Compound & Space group & System & experimental value & Functional & Remark & Result \\
\hline
face-centered cubic Ar & - & (111)-plane biaxial strain: +0.8% & - & HSE06+D3 & - & volume 43.1 Å³/atom \\
MgCd$_{3}$S$_{2}$Se$_{2}$ & Fmm2 & - & - & HSE06 & - & calculated band gap 2.23 eV \\
RbVN$_{2}$ & Fd-3m & - & - & r²SCAN & - & shear modulus (Hill average) 42.03 GPa; Young's modulus (Hill average) 112.3 GPa; elastic constant C11 149.1 GPa; elastic constant C12 97.20 GPa; elastic constant C44 58.10 GPa \\
MnCoPd$_{2}$Ni$_{2}$ & P2/m & - & - & r²SCAN & - & longitudinal speed of sound in a polycrystal 5.017 km/s; transverse speed of sound in a polycrystal 2.367 km/s; elastic Debye temperature 339.5 K \\
Ga5AsSb4 & I-4 & - & - & PBEsol & without LO-TO splitting & highest zone-center phonon 241 cm-1 \\
K$_{3}$CeAs$_{2}$S$_{8}$ & P2$_{1}$/c & - & - & PBEsol+SOC & - & largest spin moment on one atom 0.770 μB; largest orbital moment on one atom, in size 0.781 μB \\
Ca$_{2}$MgSe$_{3}$ & Immm & - & - & PBEsol & - & volume 23.6 Å³/atom \\
PbHg$_{2}$SnS$_{4}$ & Pmmm & - & - & PET-MAD-S 1.6 (machine-learned potential) & - & lowest optical phonon at the zone centre (negative if imaginary) -87.25 cm⁻¹ \\
K$_{2}$FeRuO$_{6}$ & R3m & -0.5% [0001] uniaxial strain & - & r²SCAN & - & lattice constant a 5.224 Å; lattice constant c 17.15 Å; density 4.069 g/cm³; mean distance to the nearest neighbour 2.066 Å; shortest distance from Fe to its first shell of neighbours 1.877 Å; longest distance from Fe to its first shell of neighbours 1.880 Å \\
KSrAs & P4/nmm & - & - & HSE06 & - & electron effective mass 0.24 m_e \\
BaCaAl$_{4}$O$_{8}$ & Pm & (100)-plane biaxial strain: -2.25% & - & SCAN & - & median energy of the optical transitions 12.62 eV; energy relative to the unstrained cell 11.35 meV/atom; mean in-plane stress, positive in tension -7.311 GPa \\
Zr$_{2}$MoSi$_{2}$ & P4/mbm & - & - & TPSS & - & reflectance at 589 nm 54.13 %; refractive index at 589 nm 3.761; extinction coefficient at 589 nm 3.183; refractive index at 193 nm 2.290; extinction coefficient at 193 nm 2.493 \\
Pb3Ti2SnO9 & Cm & -1.5% uniaxial strain along [001] & - & HSEsol & - & calculated band gap 3.51 eV \\
LiCoCl$_{3}$ & Cmc2$_{1}$ & ferromagnetic (001) planes stacked antiferromagnetically & - & r²SCAN+D3(BJ) & - & volume 21.0 Å³/atom \\
LaF$_{3}$ & P6$_{3}$/mmc & -1% [0001] uniaxial strain & - & PBEsol & - & mean transverse strain 0.203 % \\
Cs$_{4}$Ge$_{2}$Cl$_{4}$IBr$_{3}$ & Amm2 & - & - & DD-RSH-CAM & - & calculated smallest direct gap 2.985 eV; median energy of the optical transitions 7.979 eV \\
SnTeS$_{4}$ & P-1 & P-1 ordering, 58% unlike pairs & - & r²SCAN+D3(BJ) & - & volume 23.9 Å³/atom \\
CoCuSb & F-43m & - & - & PBEsol & - & lowest optical phonon at the zone centre (negative if imaginary) 162.4 cm⁻¹ \\
CaZn$_{5}$As$_{4}$ & P-3m1 & - & - & r²SCAN & - & calculated band gap 0.00 eV \\
SrPdBi$_{2}$O$_{6}$ & R3 & - & - & MACE-MPA-0 (machine-learned potential) & - & volume 15.5 Å³/atom \\
Ba$_{3}$RhC$_{3}$N$_{3}$ & P6$_{3}$/m & at 2 GPa & - & HSE06 & - & calculated band gap 1.01 eV \\
Si$_{5}$C$_{3}$ & P-4m2 & at 3 GPa & - & vdW-DF-C09 & doubtful & density of states within about 0.2 eV of the Fermi level 0.233 states/eV per atom \\
MnN$_{2}$Se$_{2}$ & C2/m & moments aligned ↑↑↓ & - & rMS-RPBEl & - & density of states within about 0.4 eV of the Fermi level 0.298 states/eV per atom; spin polarisation near the Fermi level -6.60 %; largest spin moment on one atom 3.002 μB \\
CdHg$_{3}$Zn$_{3}$Te$_{7}$ & R3m & (0001)-plane biaxial strain: -2.4% & - & SevenNet-l3i5 (machine-learned potential) & - & volume 32.5 Å³/atom \\
ScTiFe$_{2}$C & P4/mmm & at the lattice parameters of ScMnFe$_{2}$C & - & LDA & - & density of states within about 0.2 eV of the Fermi level 0.889 states/eV per atom; largest spin moment on one atom 0.000 μB \\
Ta$_{5}$VCoSb & Pmm2 & - & - & PBEsol+DMFT & - & largest lasting moment of a d shell in the paramagnet 0.648 μB; largest instantaneous moment of a d shell 1.978 μB; mass enhancement of the quasiparticles 1.311 \\
LiAlSe2 & I-42d & -1.6% uniaxial strain along [100] & unstrained LiAlSe2 (Pna21): band gap 3.6 eV (powder, optical band gap) & LDA & - & calculated band gap 2.83 eV \\
Sc$_{4}$IrCu$_{3}$ & I4/mmm & I4/mmm ordering, 42% unlike pairs & - & r²SCAN & - & formation energy -0.52 eV/atom \\
Ta6V2Pd & Immm & - & - & vdW-DF-C09 & - & density of states within about 0.2 eV of the Fermi level 0.880 states/eV per atom \\
SnIn4Te7 & P-3m1 & on the lattice of SnSb4Te7 & - & LDA & - & density of states within about 0.4 eV of the Fermi level 0.403 states/eV per atom \\
Ni$_{3}$Co$_{4}$Al & P4/mmm & at the lattice parameters of Ti$_{3}$Co$_{4}$Al & - & MS0 & - & magnetic moment 1.22 μB/atom \\
Cd2BiSbO6 & R-3 & - & - & MS2 & - & median energy of the optical transitions 6.266 eV \\